Experimentally, Cs2KAgF6 (Fm-3m) has a volume of 19.31 Å³/atom (diffraction). We ran r²SCAN+rVV10 on Cs2KAgF6 (I4/mmm) and found that its volume is 19 Å3/atom.

We ran r2SCAN on MoTiB2 (Pmc2_1) and found that its heat of formation is -0.9 eV atom⁻¹.

In experiments on MgCu2 (Fd-3m), the shear modulus is 36 GPa (Voigt average from measured stiffnesses). When MgCu2 (Fd-3m) is calculated with r2SCAN, the shear elastic modulus is 33 GPa and the Young's modulus is 89 GPa.

We ran r2SCAN on HfIr (Cmcm) (element: H) and found that its computed bandgap of the H-filled structure is 0.00 eV.

We ran r²SCAN+U fit to orders, mean field on CrCoF6 (P-1) (transition: Curie) and found that its MFA Curie temperature from a fit to different magnetic orderings is 281 K.

We ran r²SCAN+rVV10 on CdMg2Sb2 (P-3m1) and found that its volume is 27 Å3/atom.

When TaKS3 (P6_3mc) is calculated with r²SCAN+rVV10, the computed bandgap energy is 0.1 eV.

When VLiF3 (R3c) is calculated with r2SCAN, the volume is 11 Å3/atom.

When LaSrN2 (C2/m) is calculated with r2SCAN, the magnetization M is 0.0 μ_B/atom.

When LiF (Fm-3m) is measured, the band gap is 14.0 eV (approximate value). We ran PBE on LiF (P4_2/mnm) (compare: structure) and found that its E_g (PBE) is 7.46 eV.

We ran r2SCAN on WB3P5 (R3m) and found that its volume is 13 Å3/atom.

We ran r2SCAN on Mo2WSi6 (I4/mmm) and found that its shear elastic modulus is 200.5 GPa and its Young's modulus is 463 GPa.